{"formula": "CaSrGe2O6", "sg": "P4/mmm", "xc": "rigid-ion Morse (force field)", "stiffness matrix element C44 [GPa]": 154.7}
{"formula": "Pb2TiSnO6", "sg": "P4/mmm", "xc": "MACE-MPA-0+D3(BJ) (machine-learned potential)", "stiffness matrix element C44 [GPa]": 82.53}
{"formula": "In3AlO6", "sg": "R3", "xc": "MACE-MPA-0 (machine-learned potential)", "stiffness matrix element C44 [GPa]": 71.91}
{"formula": "MnTa2Fe", "sg": "P4/mmm", "xc": "SevenNet-l3i5 (machine-learned potential)", "stiffness matrix element C44 [GPa]": 27.98, "isotropic Poisson ratio (VRH)": 0.430, "longitudinal wave velocity of the polycrystalline aggregate [km/s]": 4.358, "polycrystalline shear wave velocity [km/s]": 1.530, "θ_D from elastic constants [K]": 214.5}
{"formula": "HfPtSi", "sg": "F-43m", "xc": "DFT-r2SCAN", "stiffness matrix element C44 [GPa]": 88.35, "isotropic Poisson ratio (VRH)": 0.316, "longitudinal wave velocity of the polycrystalline aggregate [km/s]": 4.771, "polycrystalline shear wave velocity [km/s]": 2.473, "θ_D from elastic constants [K]": 310.8}
{"formula": "Li4InGe", "sg": "P-6m2", "xc": "PET-MAD-S 1.6 (machine-learned potential)", "stiffness matrix element C44 [GPa]": 3.98, "isotropic Poisson ratio (VRH)": 0.307}
{"formula": "Zn2SSe", "sg": "P-4m2", "xc": "PET-OMAD-S+D3(BJ) (machine-learned potential)", "stiffness matrix element C44 [GPa]": 42.26, "isotropic Poisson ratio (VRH)": 0.320, "longitudinal wave velocity of the polycrystalline aggregate [km/s]": 4.790, "polycrystalline shear wave velocity [km/s]": 2.466, "θ_D from elastic constants [K]": 302.2}
{"formula": "Sb2Se2Te", "sg": "R-3m", "xc": "DFT (LDA)", "stiffness matrix element C44 [GPa]": 41.49}
{"formula": "SbAlP2", "sg": "R3m", "xc": "DFT (LDA)", "stiffness matrix element C44 [GPa]": -23.92}
{"formula": "Al3P2As", "sg": "P3m1", "xc": "GFN1-xTB (tight binding)", "stiffness matrix element C44 [GPa]": 29.80, "isotropic Poisson ratio (VRH)": 0.286, "hardness (Vickers, empirical estimate) [GPa]": 5.214, "longitudinal wave velocity of the polycrystalline aggregate [km/s]": 6.407, "polycrystalline shear wave velocity [km/s]": 3.506, "θ_D from elastic constants [K]": 418.8}
{"formula": "InAlSe3", "sg": "P63/mmc", "xc": "SevenNet-l3i5 (machine-learned potential)", "stiffness matrix element C44 [GPa]": 27.29}
{"formula": "Bi2RuFeO6", "sg": "R3", "xc": "MACE-MPA-0 (machine-learned potential)", "stiffness matrix element C44 [GPa]": 45.49}
{"formula": "ZnHgS2", "sg": "P3m1", "xc": "Stillinger-Weber (force field)", "stiffness matrix element C44 [GPa]": 22.90, "isotropic Poisson ratio (VRH)": 0.354, "longitudinal wave velocity of the polycrystalline aggregate [km/s]": 4.498, "polycrystalline shear wave velocity [km/s]": 2.139, "θ_D from elastic constants [K]": 254.4}
{"formula": "RbBiTe2", "sg": "P63/mmc", "xc": "PET-OMat-S (machine-learned potential)", "stiffness matrix element C44 [GPa]": 13.76}
{"formula": "Pt", "sg": "Fm-3m", "observed": "C44 76.5 GPa (single crystal, 300 K), Poisson's ratio 0.39 (298 K), longitudinal speed of sound 3.96 km/s (polycrystal, 293 K), transverse speed of sound 1730 m/s (293 K), Debye temperature 229 K (calorimetric, low-temperature limit)", "xc": "DFT-PBE", "stiffness matrix element C44 [GPa]": 61.75, "isotropic Poisson ratio (VRH)": 0.400, "longitudinal wave velocity of the polycrystalline aggregate [km/s]": 3.937, "polycrystalline shear wave velocity [km/s]": 1.607, "θ_D from elastic constants [K]": 216.7}
{"formula": "K2InGaSe4", "sg": "I-42m", "xc": "MACE-MPA-0 (machine-learned potential)", "stiffness matrix element C44 [GPa]": 3.98, "isotropic Poisson ratio (VRH)": 0.305, "longitudinal wave velocity of the polycrystalline aggregate [km/s]": 2.652, "polycrystalline shear wave velocity [km/s]": 1.404, "θ_D from elastic constants [K]": 152.1}
{"formula": "Cd2Zn3Se3Te2", "sg": "R3m", "xc": "MACE-MPA-0 (machine-learned potential)", "stiffness matrix element C44 [GPa]": 14.12, "isotropic Poisson ratio (VRH)": 0.328, "longitudinal wave velocity of the polycrystalline aggregate [km/s]": 3.533, "polycrystalline shear wave velocity [km/s]": 1.789, "θ_D from elastic constants [K]": 195.0}
{"formula": "IrRhNiAl3", "sg": "P3m1", "xc": "MACE-MPA-0 (machine-learned potential)", "stiffness matrix element C44 [GPa]": 57.62, "isotropic Poisson ratio (VRH)": 0.344, "longitudinal wave velocity of the polycrystalline aggregate [km/s]": 5.693, "polycrystalline shear wave velocity [km/s]": 2.779, "θ_D from elastic constants [K]": 392.5}
{"formula": "TaTiCo6", "sg": "P-6m2", "xc": "PET-OMat-S (machine-learned potential)", "stiffness matrix element C44 [GPa]": 77.89, "isotropic Poisson ratio (VRH)": 0.311, "longitudinal wave velocity of the polycrystalline aggregate [km/s]": 5.636, "polycrystalline shear wave velocity [km/s]": 2.950, "θ_D from elastic constants [K]": 432.1}
{"formula": "Ga4AlNAs4", "sg": "I-4m2", "xc": "GFN1-xTB (tight binding)", "stiffness matrix element C44 [GPa]": 35.60, "isotropic Poisson ratio (VRH)": 0.298, "hardness (Vickers, empirical estimate) [GPa]": 4.528, "longitudinal wave velocity of the polycrystalline aggregate [km/s]": 4.601, "polycrystalline shear wave velocity [km/s]": 2.469, "θ_D from elastic constants [K]": 297.9}
{"formula": "HfTaNbN3", "sg": "I4mm", "xc": "SevenNet-l3i5 (machine-learned potential)", "remark": "doubtful: it relaxed to a cell whose proportions differ from the given one's by over 8%", "stiffness matrix element C44 [GPa]": 76.13, "isotropic Poisson ratio (VRH)": 0.289, "longitudinal wave velocity of the polycrystalline aggregate [km/s]": 5.354, "polycrystalline shear wave velocity [km/s]": 2.917, "θ_D from elastic constants [K]": 427.9}
{"formula": "InGaS3", "sg": "R32", "xc": "MACE-MPA-0 (machine-learned potential)", "stiffness matrix element C44 [GPa]": 14.39, "isotropic Poisson ratio (VRH)": 0.378, "longitudinal wave velocity of the polycrystalline aggregate [km/s]": 4.899, "polycrystalline shear wave velocity [km/s]": 2.169, "θ_D from elastic constants [K]": 265.5}
{"formula": "Mo3Ni", "sg": "Pm-3m", "xc": "PW91", "stiffness matrix element C44 [GPa]": 133.6, "isotropic Poisson ratio (VRH)": 0.352, "longitudinal wave velocity of the polycrystalline aggregate [km/s]": 5.893, "polycrystalline shear wave velocity [km/s]": 2.815, "θ_D from elastic constants [K]": 386.6}
{"formula": "BaAlS2F", "sg": "P4/mmm", "xc": "PET-MAD-S 1.6 (machine-learned potential)", "stiffness matrix element C44 [GPa]": 71.43}
{"formula": "LaTi2TaO8", "sg": "I-4m2", "xc": "MACE-MPA-0 (machine-learned potential)", "stiffness matrix element C44 [GPa]": 0.49}
{"formula": "Sc6AlN7", "sg": "R-3m", "xc": "PET-OMAD-S (machine-learned potential)", "stiffness matrix element C44 [GPa]": 147.5, "isotropic Poisson ratio (VRH)": 0.190, "longitudinal wave velocity of the polycrystalline aggregate [km/s]": 9.640, "polycrystalline shear wave velocity [km/s]": 5.964, "θ_D from elastic constants [K]": 888.0}
{"formula": "SiGe", "sg": "P63mc", "case": "started as P63mc", "xc": "PET-MAD-S 1.6 (machine-learned potential)", "stiffness matrix element C44 [GPa]": 41.69}
{"formula": "CoAg", "sg": "P-6m2", "xc": "MACE-MPA-0 (machine-learned potential)", "stiffness matrix element C44 [GPa]": 34.65, "isotropic Poisson ratio (VRH)": 0.343, "longitudinal wave velocity of the polycrystalline aggregate [km/s]": 4.583, "polycrystalline shear wave velocity [km/s]": 2.240, "θ_D from elastic constants [K]": 305.7}
{"formula": "HfZrTiN3", "sg": "P3m1", "xc": "PET-OMat-S (machine-learned potential)", "stiffness matrix element C44 [GPa]": 167.8, "isotropic Poisson ratio (VRH)": 0.254, "longitudinal wave velocity of the polycrystalline aggregate [km/s]": 6.991, "polycrystalline shear wave velocity [km/s]": 4.016, "θ_D from elastic constants [K]": 594.0}
{"formula": "CoCu", "sg": "R-3m", "xc": "EAM (force field)", "stiffness matrix element C44 [GPa]": 51.60, "isotropic Poisson ratio (VRH)": 0.310, "longitudinal wave velocity of the polycrystalline aggregate [km/s]": 4.997, "polycrystalline shear wave velocity [km/s]": 2.623, "θ_D from elastic constants [K]": 387.6}
{"formula": "GaInAsSb", "sg": "P3m1", "xc": "PET-MAD-S 1.6 (machine-learned potential)", "stiffness matrix element C44 [GPa]": 23.24, "isotropic Poisson ratio (VRH)": 0.269, "hardness (Vickers, empirical estimate) [GPa]": 4.294, "longitudinal wave velocity of the polycrystalline aggregate [km/s]": 4.038, "polycrystalline shear wave velocity [km/s]": 2.270, "θ_D from elastic constants [K]": 245.7}
{"formula": "NbRh3", "sg": "Pm-3m", "xc": "DFT-PBEsol", "stiffness matrix element C44 [GPa]": 201.7, "isotropic Poisson ratio (VRH)": 0.256, "longitudinal wave velocity of the polycrystalline aggregate [km/s]": 6.544, "polycrystalline shear wave velocity [km/s]": 3.747, "θ_D from elastic constants [K]": 511.7}